DFT results

## LiNiAs2O7 [P21]
DFT (r2SCAN) results
largest spin moment on one atom: 1.020 μB

## KLiMnO2 [C2/m]
DFT (r2SCAN) results
largest spin moment on one atom: 4.300 μB

## MnZn4S5 [P3m1, no. 156]
DFT (PBEsol) results
largest spin moment on one atom: 4.181 μB

## CrNbO4 [Cmmm], +2.25% uniaxial strain along [010], other dimensions held
hybrid DFT (HSE06) results
largest spin moment on one atom: 2.473 μB

## PdBi2MnO6 [C2/c, no. 15]
PBE+U results
largest spin moment on one atom: 4.420 μB

## CrOCl, free-standing 2D crystal
hybrid DFT (HSE06) results
largest spin moment on one atom: 2.900 μB

## Li4MnCo3O8 [P2/m]
optB86b-vdW+U results
remark: doubtful: the run may have ended in a false, metastable or unconverged electronic or spin state
largest spin moment on one atom: 3.178 μB

## SrMnGe3O9 [P-6c2, no. 188]
DFT (r2SCAN) results
largest spin moment on one atom: 2.870 μB

## double perovskite Ba2MnWO6 [Fm-3m, no. 225]
DFT (r2SCAN) results
largest spin moment on one atom: 4.500 μB
lab value: ordered moment 4.5 μB (for Mn, give or take 0.1, at 2 K, by neutron diffraction, on a powder)

## EuTiO3 [Pm-3m], -2.4% biaxial strain in the (110) plane
DFT (PBEsol) results
largest spin moment on one atom: 6.486 μB
energy relative to the unstrained cell: 16.53 meV/atom
mean in-plane stress, positive in tension: -9.481 GPa

## LiVP3O10H [C2, no. 5]
DFT (r2SCAN) results
largest spin moment on one atom: 1.526 μB

## Sc2TiBiO6 [R3, no. 146]
DFT (PBE) results
largest spin moment on one atom: 0.333 μB

## Zr2Co21C6 [Fm-3m, no. 225]
DFT (PBE) results
largest spin moment on one atom: 1.570 μB

## EuPd2Sn2 [P4/nmm, no. 129], +1.5% biaxial strain in (100), no Poisson relaxation
DFT (PBEsol) results
largest spin moment on one atom: 6.530 μB
energy relative to the unstrained cell: 5.838 meV/atom
mean in-plane stress, positive in tension: 2.882 GPa

## TiMo2ReS8 [P3m1]
DFT (LDA) results
largest spin moment on one atom: 0.383 μB

## Cu3Sn4O12 [Im-3, no. 204]
hybrid DFT (HSE06) results
largest spin moment on one atom: 0.351 μB